Computed values

Crystal, Symmetry, Case, Functional, Remark, Result, experiment
In₆Al₂P₅Sb₃, Pm, "neutral P monovacancy (site 4 of 5), pure-element reservoirs, 32-atom supercell", HSE06, doubtful, defect formation enthalpy ΔHf 2.45 eV, -
RuZn₂Si, -, "(101̄0)-cut slab, thickness ≈ 10 Å, indices referred to the ordered cell, Fe substituted for the outermost Ru", PBEsol, -, mean density of states in a window of roughly ±0.2 eV centred on EF 0.479 states/eV per atom; spin polarisation near the Fermi level -26.42 %; maximum site-projected spin moment 1.542 Bohr magnetons, -
stannite-type Cu₂HgSnSe₄, -, "Re-for-Sn substitution, 1 of 4 replaced", r²SCAN, "doubtful: the moment doesn't fit the electron count, so bands are partly filled on this k-mesh", net magnetic moment of the simulation cell (spin only) 1.222 Bohr magnetons; maximum site-projected spin moment 0.687 Bohr magnetons, -
Ga3PAsSb, P3m1, "Ge substituting for P (site 1 of 2), 1 in 8", HSE06, -, theoretical largest Eg near the Fermi energy 0.361 eV; theoretical gap between the highest occupied and lowest unoccupied levels 0.000 eV, -
Sr₃MgP, Pm3̄m, "As-for-P substitution, 1 of 8 replaced", r²SCAN, -, substitution energy E_sub 0.01 eV, -
Mo₄Rh₅Zn, P4/mmm, "(110) slab, 7.7 Å thick film", WC, -, mean density of states in a window of roughly ±0.2 eV centred on EF 1.038 states/eV per atom, -
LaCuCoP₂, I4̄m2, "Lu-for-La substitution, 1 of 5 replaced", PBEsol+DMFT, -, largest paramagnetic-state d-shell local moment at long times 0.197 Bohr magnetons; largest instantaneous d-electron local moment 1.367 Bohr magnetons, -
4H-SnS2, P63mc, "Hf substituting for Sn, 25% Hf", r²SCAN, -, theoretical largest Eg near the Fermi energy 1.496 eV; theoretical gap between the highest occupied and lowest unoccupied levels 1.496 eV, "undoped SnS2 (4-layer polytype, P63mc): band gap 2.22 eV (optical absorption)"
SrCaScAgTe₄, P2/m, -, MN15-L, -, hole conductivity effective mass (directional harmonic mean) 0.450 m_e, -
La₃Cu₂Zn, P4/mmm, "(110) slab, 5.1 Å thick film", PBEsol, doubtful, mean density of states in a window of roughly ±0.2 eV centred on EF 1.424 states/eV per atom, -
Ba₃In₂WO₉, P3̄m1, -, r²SCAN, -, unit-cell edge length a 5.891 Å; unit-cell parameter c 7.215 Å, -
Nb₅In, P4/mmm, "(110) slab, 7.2 Å thick film", PBEsol, -, E_surf 2.16 J/m^2, -
YCo5, P6/mmm, "Cu substituting for Co (6-fold site), 10% Cu", LDA, -, mean density of states in a window of roughly ±0.4 eV centred on EF 1.409 states/eV per atom; spin polarisation near the Fermi level -55.22 %; net magnetic moment of the simulation cell (spin only) 11.39 Bohr magnetons; maximum site-projected spin moment 1.387 Bohr magnetons, -
Al4NP3, R3m, "(11-20) surface, 3.7 Å film", HSE06, -, conduction band minimum below the vacuum level 3.36 eV, -
InPb₂I₅, Fmmm, "neutral Pb monovacancy, pure-element reservoirs, 32-atom supercell", SevenNet-0 (machine-learned potential), -, defect formation enthalpy ΔHf 1.09 eV, -
Ti₈In₂N₄SeS, Imm2, -, HSE06, -, theoretical bandgap 0.00 eV, -